[DFT (LDA)] SrCa3O4 (Pm-3m, cubic): V/N = 14.0 Å^3/atom
[PET-OMat-S (machine-learned potential)] RuCoSi (F-43m, cubic): bulk modulus B0 = 166 GPa
[PET-OMat-S (machine-learned potential)] CaHgO2 (R-3m): V/N = 18.0 Å^3/atom
[GLLB-SC] InGaN2 (P3m1, trigonal), ε_biax = -1.2% in the (0001) plane: orientationally averaged effective hole mass (harmonic average) = 0.301 m_e
[PET-OMAD-S (machine-learned potential)] IrPt3 (Pm-3m): V/N = 14.8 Å^3/atom
[DFT (r2SCAN)] lead (Pb) (Fm-3m, cubic): lattice parameter along the a axis = 4.986 Å, D_calc = 11.10 g/cm3, mean distance to the closest neighbouring atom = 3.526 Å, average distance between Pb and its 12 nearest neighbours = 3.526 Å [experiment: a = 4.95 Å (polycrystal, 298 K, X-ray powder diffraction), density 11.35 g/cm³ (rolled)]
[PET-OMAD-S (machine-learned potential)] WSiC2 (P-4m2, tetragonal) (remark: doubtful: the cell is unstable against strain in DFT): G_VRH = 41.91 GPa, Hill Young's modulus EH = 118.6 GPa, c11 = 345.9 GPa, c12 = 126.6 GPa, c13 = 201.0 GPa, c33 = 370.4 GPa
[revTPSS] rutile tin dioxide, ε_biax = -2% in the (001) plane: calculated minimum direct energy gap = 1.033 eV [experiment: unstrained SnO2 (rutile, P42/mnm): band gap 3.59 eV (direct forbidden)]
[SevenNet-0 (machine-learned potential)] cubic scandium nitride: V/N = 11.5 Å^3/atom [experiment: volume 10.94 Å³/atom (diffraction)]
[DFT (r2SCAN)] ZnTe (R3m): formation energy = -0.57 eV per atom [experiment: ZnTe (F-43m): formation enthalpy -28.1 kcal/mol (298 K)]
[DFT (r2SCAN)] NiAs-type SnCu (P63/mmc) (remark: without LO-TO splitting): ω_max(Γ) = 231 cm^-1
[DFT (LDA)] AlB2-type niobium diboride, P = 4 GPa: D(E) averaged from about 0.2 eV below to about 0.2 eV above EF = 0.321 states/eV per atom, average electron speed at the Fermi level = 8.605 10⁵ m/s
[DFT (LDA)] ScYGaN3 (P3m1): formation energy = -1.50 eV per atom
[SCAN] wurtzite BP (P63mc), +1.6% biaxial strain in the (11-20) plane: orientationally averaged effective hole mass (harmonic average) = 0.355 m_e, energy difference ΔE with respect to the unstrained lattice = 7.545 meV/atom, mean in-plane normal stress in the tension-positive convention = 7.162 GPa
[AM05] body-centered cubic sodium: V/N = 37.2 Å^3/atom [experiment: volume 39.49 Å³/atom (293 K, diffraction)]
[rev-vdW-DF2] boron nitride (BN) (P-6m2, hexagonal), ε_biax = +1.5% in the (0001) plane: V/N = 9.1 Å^3/atom [experiment: unstrained BN (F-43m): volume 5.91 Å³/atom (diffraction)]
[DFT (r2SCAN)] NiAs-type ScTe (P63/mmc): lowest optical-branch frequency at the BZ center (negative for an imaginary mode) = 119.4 cm^-1
[DFT (PBEsol)] hcp zirconium, P = 2 GPa: calculated band gap = 0.00 eV [experiment: Zr (P63/mmc) at ambient pressure: band gap 0 eV (a metal, no gap)]
[DFT (PBEsol)] hexagonal magnesium diboride, P = 10 GPa: lowest optical-branch frequency at the BZ center (negative for an imaginary mode) = 377.2 cm^-1, phonon-limited basal-plane resistivity at 300 K = 4.732 μΩ cm, e-ph resistivity at 300 K (I ∥ c) = 4.374 μΩ cm, λ = 0.530, average distance an electron travels between collisions at 300 K = 23.54 nm [experiment: MgB2 (P6/mmm) at ambient pressure: resistivity 9.6 μΩ cm (polycrystal, 300 K), electron–phonon coupling constant 0.89 (polycrystal, 87.7% dense, by McMillan's formula, McMillan formula with Tc = 39 K)]
[DFT (r2SCAN)] sudburyite (palladium antimonide) (P63/mmc, hexagonal): Debye characteristic temperature from elastic data = 238.2 K
[DFT (LDA)] scheelite-type barium molybdate (I41/a, tetragonal): V/N = 15.7 Å^3/atom [experiment: volume 16.67 Å³/atom (298 K, diffraction)]
[DFT (PBEsol)] rock-salt ScS (Fm-3m), +2% biaxial strain in the (111) plane (remark: doubtful): phonon-limited basal-plane resistivity at 300 K = 33.38 μΩ cm [experiment: unstrained ScS (Fm-3m): resistivity 20 μΩ cm (300 K)]
[PET-OMat-S (machine-learned potential)] B2AlPSb2 (I-4m2, tetragonal): G_VRH = 40.26 GPa, Hill Young's modulus EH = 104.4 GPa, c11 = 126.6 GPa, c12 = 53.05 GPa, c13 = 65.79 GPa, c33 = 154.3 GPa
[PET-OMAD-S (machine-learned potential)] OsO2 (P42/mnm), +3% biaxial strain in the (001) plane: lowest optical-branch frequency at the BZ center (negative for an imaginary mode) = 152.5 cm^-1
[DFT (PBEsol)] BeCdSSe (P3m1) (remark: doubtful): static dielectric constant κ = 10.0
[vdW-DF-cx] HfTaCu2 (P-6m2) (remark: doubtful: it includes the strain energy of another functional's geometry): formation energy = 0.25 eV per atom
[PET-OMat-S (machine-learned potential)] GaAl2PN4 (I-42m, tetragonal) (remark: without LO-TO splitting): ω_max(Γ) = 853 cm^-1
[hybrid DFT (HSE06)] ScGaN2 (P3m1, trigonal): calculated band gap = 3.49 eV
[DFT (PBEsol)] SnSi2 (I-4m2) (remark: doubtful): lattice thermal conductivity in the c direction at 300 K = 17.51 W/(m·K)
[PET-OMat-S (machine-learned potential)] CoPtIrAl3 (P4mm, tetragonal): formation energy = -0.82 eV per atom
[PET-OMAD-S (machine-learned potential)] AlB3N4 (Cm, monoclinic): V/N = 7.0 Å^3/atom
[DFT (r2SCAN)] 2H-SiGe, ε_biax = +3.6% in the (0001) plane: out-of-plane strain ε⊥ for the (0001) orientation = -0.785 %